First-principles data

At the r²SCAN level, Na3LiSr2O4 [Cm] (+1% biaxial strain in the (100) plane) shows a computed min. direct gap of 3.492 eV. According to DD-RSH-CAM, NaCa2CsCl6 [R3] has a computed min. direct gap of 8.714 eV. At the DD-r²SCANH level, Bi4O7 [P-1] (-1.5% biaxial strain in the (100) plane) shows a computed min. direct gap of 2.726 eV. As measured, unstrained Bi4O7 (P-1) has a band gap of 1.82 eV (powder, UV-vis diffuse reflectance). At the vdW-DF2 level, Zn4SSe3 [Cm] shows a computed min. direct gap of 1.214 eV. According to MS-PBEl, Li3N [Pm-3m] (+3% uniaxial strain along [001], other dimensions held) has a computed min. direct gap of 1.700 eV. According to evGW@r²SCAN, Cs4Cu4Te3Se [Cm] (-1.5% uniaxial strain along [100]) has a computed min. direct gap of 2.406 eV. At the GGA-PBEsol level, CdYAsSe [R3m] shows a computed min. direct gap of 1.418 eV. According to HSE, MgSe [R3m] (+1.6% uniaxial strain along [1-100]) has a computed min. direct gap of 3.594 eV. When unstrained MgSe (zinc blende, F-43m) is measured, the band gap is 4.05 eV (300 K). According to optB86b-vdW, 3R-MoSe2 (+1% uniaxial strain along [1-100]) has a computed min. direct gap of 1.454 eV. Experiment gives unstrained MoSe2 (P63/mmc) a smallest direct gap of 1.55 eV (single crystal, 300 K, A exciton transition energy, exciton binding not added, piezoreflectance). According to r²SCAN, InAl3As4 [P3m1] has a computed min. direct gap of 1.545 eV. According to DD-r²SCANH, MgLa2TiO6 [R-3] has a computed min. direct gap of 5.685 eV. At the GW (G₀W₀@r²SCAN) level, stannite Cu2CdGeSe4 [I-42m] (-3.6% biaxial strain in the (001) plane, other dimensions held) shows a computed min. direct gap of 0.660 eV. In experiments on unstrained Cu2CdGeSe4 (I-42m), the band gap is 1.14 eV (powder, external quantum efficiency edge). At the GFN1-xTB (tight binding) level, Mo2W2Se7S [Cm] (-1.5% uniaxial strain along [001]) (remark: doubtful: it relaxed to a cell whose proportions differ from the given one's by over 8%) shows a computed min. direct gap of 1.220 eV. According to r²SCAN, LaYCN2O2 [P3m1] (at 10 GPa) has a computed min. direct gap of 4.438 eV. According to GW (G₀W₀@r²SCAN), CdMgSSe [P-4m2] has a computed min. direct gap of 3.153 eV. At the HSE12s level, BeZn2STe2 [P6_3mc] shows a computed min. direct gap of 1.540 eV. At the PBE0 level, HgZn4Se4Te [Imm2] shows a computed min. direct gap of 1.799 eV. According to HSE, GeSi2 [P-3m1] (at 1.5 GPa) has a computed min. direct gap of 2.002 eV. At the AM05 level, AuReO4 [I-4] shows a computed min. direct gap of 1.354 eV. At the HSE06+D3(BJ) level, Hf2ZrS4Se2 [P3m1] shows a computed min. direct gap of 2.006 eV and a direction-averaged hole mass m_h (harmonic mean) of 0.310 m₀. According to revM06, CuInTe2 [I-42d] (-0.5% biaxial strain in the (110) plane) has a computed min. direct gap of 2.512 eV. When unstrained CuInTe2 (I-42d) is measured, the band gap is 0.95 eV. At the HSE level, Mg3ZnO4 [Imm2] (at 12 GPa) shows a computed min. direct gap of 4.927 eV. At the HSEsol level, beta-V2O5 [P21/m] (+1.2% uniaxial strain along [100]) shows a computed min. direct gap of 3.200 eV. Experiment gives unstrained V2O5 (Pmmn) a smallest direct gap of 2.3 eV (powder, diffuse reflectance). According to HSE, SrHfF6 [R-3m] has a computed min. direct gap of 8.993 eV. According to HSEsol, MgGaBi [F-43m] has a computed min. direct gap of 0.458 eV and a direction-averaged hole mass m_h (harmonic mean) of 0.073 m₀. According to DD-RSH-CAM, K4ZnSb2 [R-3m] (+2% biaxial strain in the (10-10) plane) has a computed min. direct gap of 1.901 eV. At the DD-RSH-CAM level, K5AgO2S [P4/mmm] shows a computed min. direct gap of 4.696 eV. According to optB88-vdW, fergusonite LuTaO4 [C2/c] (-1.5% uniaxial strain along [001]) has a computed min. direct gap of 4.249 eV. At the AM05 level, cubic AlN [F-43m] (-2% uniaxial strain along [110]) shows a computed min. direct gap of 4.139 eV. In experiments on AlN (F-43m), the smallest direct gap is 5.93 eV (film, spectroscopic ellipsometry). At the HSE level, CaY4Se7 [Cm] shows a computed min. direct gap of 2.011 eV. According to mTASK, In2S3 [R-3c] (+1% biaxial strain in the (10-10) plane, other dimensions held) has a computed min. direct gap of 1.904 eV. As measured, unstrained In2S3 (β, tetragonal, spinel type, I41/amd) has a smallest direct gap of 2.03 eV. At the HSEsol level, In2PAs [P3m1] shows a computed min. direct gap of 0.716 eV.